Calculated properties

1. tetragonal AlZr4Si (P4/mcc, tetragonal): r²SCAN formation enthalpy -0.59 eV per atom
2. trigonal Ag9MnO2 (P-3m1, trigonal): r²SCAN formation enthalpy -0.48 eV per atom
3. tetragonal PdBa2I4 (P4/mmm, tetragonal): r²SCAN+rVV10 mass density 5.34 g cm⁻³, formation energy with respect to competing phases 378 meV/atom, cohesive energy (E_coh) 3.52 eV per atom, density of states at the Fermi level 0.30 per eV per atom
4. tetragonal Pb6Ni (I4/mmm, tetragonal), no spin: r²SCAN atomic volume 28.8 Å3/atom
5. cubic Mg3Li2Te4 (P-43m, cubic): HSEsol computed bandgap energy 3.35 eV
6. orthorhombic AgBa2BSe4 (Fddd, orthorhombic): r²SCAN+rVV10 computed bandgap energy 2.23 eV
7. tetragonal V2CrO4 (P4122, tetragonal): r²SCAN+U maximum local moment m_max 2.43 μB, magnetization 0.00 T, energy of the lowest non-ferromagnetic order relative to the ferromagnetic state -70 meV per magnetic atom
8. MoAl4 (Cm): r²SCAN formation enthalpy -0.26 eV per atom
9. M'-LuTaO4 (P2/c): HSE computed direct band gap 6.11 eV
10. PbCoCl4 (I-42d): r²SCAN+U+rVV10 magnetic moment per atom 0.00 μB per atom
11. monoclinic Be2Zn2MgSe5 (C2, monoclinic): DD-r²SCANH with spin-orbit coupling computed bandgap energy 4.02 eV
12. V3SeBr7 (Cm): r²SCAN+U+rVV10 maximum local moment m_max 1.87 μB, magnetization 0.00 T, energy of the lowest non-ferromagnetic order relative to the ferromagnetic state -4 meV per magnetic atom
13. cubic potassium chromate (Fd-3m, cubic): r²SCAN+U atomic volume 16.2 Å3/atom; vs experimental value: K2CrO4 (Pnma): volume = 16.84 Å³/atom (diffraction)
14. monoclinic FeO2H2F (Cm, monoclinic): r²SCAN mass density 2.99 g cm⁻³, cohesive energy (E_coh) 4.19 eV per atom
15. rhombohedral Ni9LuCa2 (R-3m, rhombohedral): r²SCAN mass density 7.78 g cm⁻³, formation energy with respect to competing phases 5 meV/atom, cohesive energy (E_coh) 4.41 eV per atom, density of states at the Fermi level 0.62 per eV per atom
16. tetragonal CuLi2GeO4 (I-42m, tetragonal): r²SCAN atomic volume 10.6 Å3/atom